DFT results

compound, symmetry, system, functional, remark, result, experiment
Hf2S, "P63/mmc, hexagonal", -, HSE, without LO-TO splitting, ω_max(Γ) 326 1/cm, -
SnBaSc2O6, "R3, rhombohedral", -, MACE-MPA-0 (machine-learned potential), -, softest optical mode frequency at q = 0 (negative if unstable) 92.99 1/cm, -
In5AlN3P3, P3m1, -, PET-OMat-S (machine-learned potential), -, bulk modulus B0 82 GPa, -
Nb2S5, "Fdd2, orthorhombic", -, mBEEF, doubtful: it includes the strain energy of another functional's geometry, ΔEf -0.7 eV atom⁻¹, -
CsCuCdSe2, Cmme, -, DFT-LDA, doubtful, hole effective mass mh* harmonically averaged over directions 1.042 m_e, -
CuNiTe, "F-43m, cubic", -1% biaxial strain in the (001) plane, HSE, -, N(E) within ~0.2 eV of EF 0.388 states/eV per atom; average band velocity magnitude at EF 7.930 10⁵ m/s; strain energy 0.594 meV atom⁻¹; avg. in-plane stress (+ = tension) -0.669 GPa, -
Cu2ZnGeTe4, I-42m, -, HSE, -, cell volume per atom 27 Å³/atom, -
GaCu3Ti2, "P4/mmm, tetragonal", on the lattice of Ti2Ru3Ga, HSE, doubtful, N(E) within ~0.2 eV of EF 0.380 states/eV per atom, -
ordered Ga0.25Al0.75N, "P3m1, trigonal", at 10 GPa, r²SCAN, -, calculated smallest valence-to-conduction band gap at the same k-point 4.242 eV, "Ga0.25Al0.75N (alloy, wurtzite, P63mc): band gap = 5.25 eV (film, 300 K, deep-UV photoluminescence)"
ZnHOF, "Pmn21, orthorhombic", -, GGA-PBEsol, -, calculated smallest valence-to-conduction band gap at the same k-point 2.717 eV, -
Ba2CdTeO6, R-3, -, GGA-PBEsol, -, softest optical mode frequency at q = 0 (negative if unstable) 34.43 1/cm; average ε∞ 4.729; polarization-averaged long-wavelength refractive index 2.175, -
Sn2Se, Cmcm, at 2 GPa, DFT-LDA, -, N(E) within ~0.2 eV of EF 0.088 states/eV per atom, -
Ag5BrI4, I4/mmm, -, GGA-PBEsol, doubtful: two programs disagree under PBEsol, Δn (ne − no) 0.004, -
α-PbO2-type SnO2, "Pbcn, orthorhombic", +2.4% biaxial strain in the (001) plane, CHGNet 0.3.0 (machine-learned potential), -, strain energy 8.137 meV atom⁻¹; avg. in-plane stress (+ = tension) 4.193 GPa, -
ordered CdS0.75Se0.25, "I4/mmm, tetragonal", +1% uniaxial strain along [100], MACE-MPA-0 (machine-learned potential), -, "strain energy 0.553 meV atom⁻¹; uniaxial stress (+ tensile, − compressive) 0.815 GPa", -
Hg4Se3Te, R3m, -, B1WC, -, calculated band-gap energy 0.0 eV, -